Computed values

Within LDA, Cs4MnS4 [P-1] (compare: mixture) is found to have a LDA equilibrium volume of 31.38 Å^3/atom, an energy of formation ΔEf (DFT-LDA) of -0.963 eV per atom and a highest LDA on-site magnetic moment of 3.37 μ_B.

K2PtP2 [Cmcm, No. 63] (compare: mixture) was studied in LDA, where its LDA equilibrium volume equals 24.35 Å^3/atom and its energy of formation ΔEf (DFT-LDA) equals -0.560 eV per atom.

LaWO3N [Cc] (compare: mixture) was studied in LDA, where its LDA equilibrium volume equals 13.58 Å^3/atom and its energy of formation ΔEf (DFT-LDA) equals -2.601 eV per atom.

Ti4O5 [I4/m, No. 87] (compare: mixture) was studied in LDA, where its LDA equilibrium volume equals 9.54 Å^3/atom and its energy of formation ΔEf (DFT-LDA) equals -3.143 eV per atom.

Within LDA, LiLaO2 [P21/c, No. 14] (compare: mixture) is found to have a LDA equilibrium volume of 12.42 Å^3/atom and an energy of formation ΔEf (DFT-LDA) of -3.104 eV per atom.

Within LDA, potassium aurate [Immm, No. 71] (compare: structure) is found to have a LDA equilibrium volume of 17.45 Å^3/atom and an energy of formation ΔEf (DFT-LDA) of -1.021 eV per atom. In the lab, KAuO2 (Pmmm) shows a volume of 15.75 Å³/atom (diffraction).

Within LDA, boron oxide [Fdd2, No. 43] (compare: structure) is found to have a LDA equilibrium volume of 9.96 Å^3/atom and an energy of formation ΔEf (DFT-LDA) of -2.615 eV per atom. As measured, B2O3 (P3121) has a volume of 9.05 Å³/atom (diffraction). As measured, B2O3 (hexagonal, P3121) has a formation enthalpy of -1272 kJ/mol, or -2.637 eV/atom.

Within LDA, K2PtAt6 [P4/mnc] (compare: unasked) is found to have a LDA equilibrium volume of 36.64 Å^3/atom and an energy of formation ΔEf (DFT-LDA) of -0.622 eV per atom.

LaY2Ge6 [P-4m2, No. 115] (compare: mixture) was studied in LDA, where its LDA equilibrium volume equals 20.70 Å^3/atom and its energy of formation ΔEf (DFT-LDA) equals -0.709 eV per atom.

NaCaC9 [P-3m1] (compare: mixture) was studied in LDA, where its LDA equilibrium volume equals 11.71 Å^3/atom and its energy of formation ΔEf (DFT-LDA) equals -0.079 eV per atom.

Within LDA, magnesium [I4/mmm, No. 139] (compare: elements) is found to have a LDA equilibrium volume of 21.61 Å^3/atom and an energy of formation ΔEf (DFT-LDA) of 0.030 eV per atom. When Mg (P63/mmc) is measured, the volume is 23.24 Å³/atom (diffraction).

Within LDA, Hf7Sn3O20 [Pc, No. 7] (compare: mixture) is found to have a LDA equilibrium volume of 11.29 Å^3/atom and an energy of formation ΔEf (DFT-LDA) of -3.268 eV per atom.